Computed values

Formula	Space group	System	Theory	Volume per atom [A^3/atom]	measured
orthorhombic Fe2CoSn3	Cmmm	-	DFT (PBEsol)	16.8	-
monoclinic Ba3Sr3As2PBr3	Cm	+2.4% biaxial strain in the (010) plane	SevenNet-0 (machine-learned potential)	36.6	-
trigonal Pd2In3	P-3m1	-1% uniaxial strain along [11-20]	hybrid DFT (HSE06)	19.9	-
monoclinic BeMg3Te4	Cm	-	DFT (r2SCAN)	30.8	-
A15 Nb3Sb	-	+1.2% biaxial strain in the (110) plane	DFT (PBEsol)	18.2	unstrained Nb3Sb (Pm-3n): volume 18.24 Å³/atom (diffraction)
triclinic Ba2CaB2Te2Se4	P-1	-	SevenNet-0+D3(BJ) (machine-learned potential)	28.7	-
monoclinic Rb2CaThO4	P2/m	+1.2% biaxial strain in the (010) plane	DFT (PBEsol)	18.4	-
B4P2AsSb	P3m1	-	DFT (PBEsol)	13.5	-
tetragonal ordered CdS0.75Se0.25	I4/mmm	-	DFT (PBEsol)	20.3	-
tetragonal TaNi	P4/nmm	-	DFT (LDA)	13.8	-
orthorhombic V2CSi	Pmn2_1	-	DFT (PBEsol)	11.3	-
tetragonal LiLa2AuO2Se2	P-4m2	-	r2SCAN+D3(BJ)-ATM	19.1	-